{"formula": "ordered Sn0.125Si0.875", "sg": "P3m1", "case": "uniaxial [0001] strain of +3.6%", "xc": "SCAN", "volume per atom [A^3/atom]": 22.2}
{"formula": "ordered Hf0.5Zr0.5Se2", "sg": "P-4m2", "xc": "PBEsol", "volume per atom [A^3/atom]": 23.3}
{"formula": "MnFe2Co", "sg": "P3m1", "xc": "SevenNet-0 (machine-learned potential)", "volume per atom [A^3/atom]": 10.7}
{"formula": "Sc2GaN3", "sg": "P-3m1", "xc": "AM05", "volume per atom [A^3/atom]": 10.6}
{"formula": "ordered Zr0.25Ti0.75O2", "sg": "C222", "case": "under biaxial strain of +2.4% in the (010) plane", "xc": "rigid-ion Morse (force field)", "volume per atom [A^3/atom]": 12.4}
{"formula": "rhombohedral Sb", "sg": "R-3m", "xc": "PBE", "volume per atom [A^3/atom]": 31.8, "experiment": "volume = 29.96 Å³/atom (4 K, diffraction)"}
{"formula": "rock-salt LiCl", "case": "under biaxial strain of +2% in the (001) plane", "xc": "CHGNet 0.3.0 (machine-learned potential)", "volume per atom [A^3/atom]": 17.4, "experiment": "unstrained LiCl (Fm-3m): volume = 17.00 Å³/atom (diffraction)"}
{"formula": "Ga3N2As", "sg": "P3m1", "xc": "PET-OMat-S (machine-learned potential)", "volume per atom [A^3/atom]": 15.2}
{"formula": "AuCu3As2", "sg": "P-4m2", "xc": "MACE-MPA-0 (machine-learned potential)", "volume per atom [A^3/atom]": 15.7}
{"formula": "Y2CdP2Br2", "sg": "R3m", "xc": "r2SCAN", "volume per atom [A^3/atom]": 29.4}
{"formula": "Bi3SbSe3Te3", "sg": "Cm", "case": "+2% biaxial strain in the (001) plane", "xc": "GFN1-xTB (tight binding)", "volume per atom [A^3/atom]": 28.3}
{"formula": "Fe4CoNi5", "sg": "P4/mmm", "xc": "PET-OMat-S (machine-learned potential)", "volume per atom [A^3/atom]": 11.1}
{"formula": "CuCoNi2", "sg": "F-43m", "xc": "SevenNet-l3i5 (machine-learned potential)", "volume per atom [A^3/atom]": 11.0}
{"formula": "MgCd5S3Te3", "sg": "Pm", "case": "under biaxial strain of +3.6% in the (001) plane", "xc": "PET-OMat-S (machine-learned potential)", "volume per atom [A^3/atom]": 31.6}
{"formula": "Nb3W4Mo", "sg": "Cmm2", "xc": "vdW-DF", "volume per atom [A^3/atom]": 17.3}
{"formula": "Ta4WN4Cl4", "sg": "P3m1", "case": "at 2 GPa", "xc": "vdW-DF-cx", "volume per atom [A^3/atom]": 16.0}
{"formula": "PdPtNi2", "sg": "Cmmm", "xc": "MACE-MPA-0 (machine-learned potential)", "volume per atom [A^3/atom]": 13.3}
{"formula": "Ti2Si3C5", "sg": "R3m", "case": "-1.2% biaxial strain in the (0001) plane", "xc": "PBEsol", "volume per atom [A^3/atom]": 11.1}
{"formula": "LaYNb2O8", "sg": "C2", "case": "uniaxial [010] strain of -1%", "xc": "r²SCAN+rVV10", "volume per atom [A^3/atom]": 12.9}
{"formula": "ordered Rb0.75Cs0.25Cl0.75I0.25", "sg": "Pm-3m", "case": "uniaxial [110] strain of -2%", "xc": "SevenNet-l3i5 (machine-learned potential)", "volume per atom [A^3/atom]": 43.5}
{"formula": "ordered SrTi0.5Zr0.5O3", "sg": "I4/m", "xc": "rigid-ion Morse (force field)", "volume per atom [A^3/atom]": 13.1}
{"formula": "CoMn", "sg": "P-6m2", "xc": "optB86b-vdW", "volume per atom [A^3/atom]": 10.2}
{"formula": "ordered Sn0.1Si0.4Ge0.5", "sg": "R3m", "xc": "PET-OMat-S (machine-learned potential)", "volume per atom [A^3/atom]": 23.4}
{"formula": "BaMgOS", "sg": "R3m", "xc": "PBE", "volume per atom [A^3/atom]": 20.6}